{"compound": "2H-WTe2", "space_group": "P63/mmc, no. 194", "system": "free-standing 2D crystal, 3 ML", "method": "optB88-vdW", "remark": "doubtful", "directional harmonic mean hole mass ⟨1/m_h*⟩⁻¹ [m_e]": 0.432}
{"compound": "GeSiO3", "space_group": "R-3, no. 148", "system": "free-standing 2D crystal, 1 ML", "method": "rev-vdW-DF2", "directional harmonic mean hole mass ⟨1/m_h*⟩⁻¹ [m_e]": 1.716}
{"compound": "AlInB2O6", "space_group": "R-3, no. 148", "method": "AM05", "directional harmonic mean hole mass ⟨1/m_h*⟩⁻¹ [m_e]": 2.622, "highest Γ-point phonon frequency of the simulation cell [cm^-1]": 1241}
{"compound": "HfSnW2O10", "space_group": "Pm, no. 6", "method": "r2SCAN", "directional harmonic mean hole mass ⟨1/m_h*⟩⁻¹ [m_e]": 2.109, "mixing energy relative to SnWO5 and HfWO5 in the Pm structure [meV/atom]": 12.77}
{"compound": "Sc2YAlSi4O14", "space_group": "C2", "method": "WC", "remark": "doubtful", "directional harmonic mean hole mass ⟨1/m_h*⟩⁻¹ [m_e]": 2.598}
{"compound": "SiGeS4O12", "space_group": "P-1, no. 2", "method": "r2SCAN", "remark": "doubtful", "directional harmonic mean hole mass ⟨1/m_h*⟩⁻¹ [m_e]": 3.436}
{"compound": "SnSi2Ge3", "space_group": "I-4m2, no. 119", "method": "GLLB-SC", "directional harmonic mean hole mass ⟨1/m_h*⟩⁻¹ [m_e]": 0.104}
{"compound": "Hf3ZrSSe7", "space_group": "Cm", "method": "PBE+D3(BJ)", "remark": "doubtful: the gap is so narrow that the bands may be inverted", "directional harmonic mean hole mass ⟨1/m_h*⟩⁻¹ [m_e]": 0.285}
{"compound": "MgCd4HgSe3S3", "space_group": "Cm", "method": "r2SCAN", "directional harmonic mean hole mass ⟨1/m_h*⟩⁻¹ [m_e]": 0.337, "mixing energy relative to MgCd4HgSe6 and MgCd4HgS6 in the Cm structure [meV/atom]": 9.637}
{"compound": "K2BiSbF12", "space_group": "Cmmm, no. 65", "method": "PBE", "remark": "doubtful", "directional harmonic mean hole mass ⟨1/m_h*⟩⁻¹ [m_e]": 7.090}
{"compound": "In3GaTeSe3", "space_group": "Cm, no. 8", "method": "PBE+D3", "remark": "doubtful: the gap is so narrow that the bands may be inverted", "directional harmonic mean hole mass ⟨1/m_h*⟩⁻¹ [m_e]": 0.108}
{"compound": "Ba2Sc4HfZrO12", "space_group": "Pm, no. 6", "method": "PBEsol", "remark": "doubtful", "directional harmonic mean hole mass ⟨1/m_h*⟩⁻¹ [m_e]": 1.540}
{"compound": "YScIn2AlN5", "space_group": "Imm2", "method": "PBE", "remark": "doubtful", "directional harmonic mean hole mass ⟨1/m_h*⟩⁻¹ [m_e]": 0.511}
{"compound": "BiInSe3", "space_group": "R3m, no. 160", "method": "PBE+D3(BJ)", "directional harmonic mean hole mass ⟨1/m_h*⟩⁻¹ [m_e]": 0.396}
{"compound": "Ba2Sr2Hf3ZrO12", "space_group": "P-1, no. 2", "method": "PBE", "remark": "doubtful", "directional harmonic mean hole mass ⟨1/m_h*⟩⁻¹ [m_e]": 2.043}
{"compound": "RbKNiF6", "space_group": "F-43m, no. 216", "method": "PBEsol", "remark": "doubtful", "directional harmonic mean hole mass ⟨1/m_h*⟩⁻¹ [m_e]": 9.268}
{"compound": "ScAlB2N4", "space_group": "Pm, no. 6", "method": "PBEsol", "remark": "doubtful", "directional harmonic mean hole mass ⟨1/m_h*⟩⁻¹ [m_e]": 1.792}
{"compound": "2H-MoTe2", "space_group": "P63/mmc", "method": "rev-vdW-DF2", "directional harmonic mean hole mass ⟨1/m_h*⟩⁻¹ [m_e]": 1.501}
{"compound": "WS2", "space_group": "P63/mmc", "method": "PBE+D3(BJ)", "directional harmonic mean hole mass ⟨1/m_h*⟩⁻¹ [m_e]": 0.630, "measured": "WS2 (single layer, P63/mmc): hole mass 0.4 m_e (monolayer, film, 110 K, ARPES)"}
{"compound": "W3MoS4TeSe3", "space_group": "Pm, no. 6", "method": "rev-vdW-DF2", "directional harmonic mean hole mass ⟨1/m_h*⟩⁻¹ [m_e]": 0.942, "mixing energy relative to W3MoS4Se4 and W3MoS4Te4 in the Pm structure [meV/atom]": 7.948}
{"compound": "Cd3Zn2Se4Te", "space_group": "Cm, no. 8", "method": "PBE", "directional harmonic mean hole mass ⟨1/m_h*⟩⁻¹ [m_e]": 0.163, "VRH shear modulus G [GPa]": 18.05, "E_VRH [GPa]": 47.95, "Poisson's ratio ν_H in the Hill approximation": 0.328, "polycrystalline longitudinal elastic wave velocity v_l [km s⁻¹]": 3.638}
{"compound": "ScAlO3", "space_group": "R3c, no. 161", "method": "PBEsol", "directional harmonic mean hole mass ⟨1/m_h*⟩⁻¹ [m_e]": 1.066}
{"compound": "Hf2O2STe", "space_group": "P21, no. 4", "method": "PBE", "directional harmonic mean hole mass ⟨1/m_h*⟩⁻¹ [m_e]": 0.597}
{"compound": "trigonal Se", "space_group": "P3221", "method": "LDA", "remark": "doubtful: the gap is so narrow that the bands may be inverted", "directional harmonic mean hole mass ⟨1/m_h*⟩⁻¹ [m_e]": 0.142, "measured": "hole mass 1.4 m_e (trigonal, density-of-states)"}
{"compound": "ZrSiC2", "space_group": "R3m", "method": "LDA", "directional harmonic mean hole mass ⟨1/m_h*⟩⁻¹ [m_e]": 0.791}
{"compound": "Hf2SiGeO8", "space_group": "Cmmm", "method": "r2SCAN", "directional harmonic mean hole mass ⟨1/m_h*⟩⁻¹ [m_e]": 1.761, "VRH shear modulus G [GPa]": 132.6, "E_VRH [GPa]": 338.3, "highest Γ-point phonon frequency of the simulation cell [cm^-1]": 846.2, "Poisson's ratio ν_H in the Hill approximation": 0.276, "polycrystalline longitudinal elastic wave velocity v_l [km s⁻¹]": 7.460}
{"compound": "MgGeN2", "space_group": "P3m1, no. 156", "method": "SCAN", "remark": "doubtful", "directional harmonic mean hole mass ⟨1/m_h*⟩⁻¹ [m_e]": 0.546}
{"compound": "Si2SeS3", "space_group": "C2", "method": "PBE+D3", "directional harmonic mean hole mass ⟨1/m_h*⟩⁻¹ [m_e]": 1.111}
{"compound": "Ti2Si2N4SO", "space_group": "Cm", "method": "PBE", "remark": "doubtful", "directional harmonic mean hole mass ⟨1/m_h*⟩⁻¹ [m_e]": 1.253}
{"compound": "CdZnSnGeO6", "space_group": "R3", "method": "PBE", "directional harmonic mean hole mass ⟨1/m_h*⟩⁻¹ [m_e]": 3.034, "VRH shear modulus G [GPa]": 35.58, "E_VRH [GPa]": 80.20, "C11 [GPa]": 210.4, "C12 [GPa]": 68.90, "C13 [GPa]": -20.65}
{"compound": "Al6As2PSb3", "space_group": "P31m, no. 157", "method": "PW91", "remark": "doubtful: the gap is so narrow that the bands may be inverted", "directional harmonic mean hole mass ⟨1/m_h*⟩⁻¹ [m_e]": 0.228}
{"compound": "SnCSi22", "space_group": "P1, no. 1", "method": "r2SCAN", "remark": "doubtful", "directional harmonic mean hole mass ⟨1/m_h*⟩⁻¹ [m_e]": 0.249}